According to PBEsol, the (1 0 0) face of ordered TiSi0.5Ge1.5 (space group C2, no. 5) (slab thickness = 4.3 Å) has a mean NN distance of 2.550 Å, a vertical distance between the film's topmost and bottommost nuclei of 2.909 Å and a min. internuclear distance of 2.533 Å.

According to GFN1-xTB (tight binding), SiGe (space group Pm) has an average volume per atom of 23.1 A^3/atom.

At the HSE06@PBE level, the (110) surface of Na2LiGaAs2 (space group Cmce) (13.9 Å film) shows a theoretical bandgap of 1.31 eV.

According to PBE, the neutral point defect Al_{Sb} (next to 3 Al and 1 Sc) in AlScSb2 (space group R3m, no. 160) (pure-element reservoirs, 28-atom supercell) has an E_f of 2.37 eV.

According to r2SCAN, the point defect As_{Se} in stannite CdCu2GeSe4 (6.25% As substitution) has a unit cell dimension a of 5.760 Å, a c lattice constant of 11.14 Å, an avg. dopant–NN distance (4 neighbors) of 2.420 Å and a volumetric strain based on volume per atom of -0.103 %.

At the LDA level, Se (space group C2, no. 5) shows an average volume per atom of 23.0 A^3/atom. Measurements on Se (P21/c) find a volume of 28.47 Å³/atom (173 K, diffraction).

According to PBEsol, the (100) surface of HfTiSi2 (space group Pmn21) (5.5 Å film) has a mean NN distance of 2.476 Å, a vertical distance between the film's topmost and bottommost nuclei of 3.920 Å and a min. internuclear distance of 2.382 Å.

According to PBEsol, rock-salt AgCl (space group Fm-3m) has a formation enthalpy of -0.42 eV atom⁻¹. In experiments on AgCl (Fm-3m), the formation enthalpy is -127.07 kJ/mol (298.15 K).

According to r2SCAN, the (11-20) face of NbZrN2 (space group P-6m2, no. 187) (slab thickness = 6.1 Å) has a DOS within ~0.2 eV of E_F of 0.486 states/eV per atom.

At the PBE+D3(BJ) level, ordered In0.5Ga0.5S (space group R3m, no. 160) shows an average volume per atom of 23.7 A^3/atom.

At the revTPSS level, the (110) surface of CsKSe (space group F-43m) (11.3 Å film) shows an electron affinity of 1.26 eV.

According to PBEsol+D3, the point defect Zn_{Al} (site 1 of 3) in Al3B5N8 (space group Cm, no. 8) (1 out of 6) (remark: doubtful: it includes the strain energy of another functional's geometry) has an energy of substitution of 3.66 eV.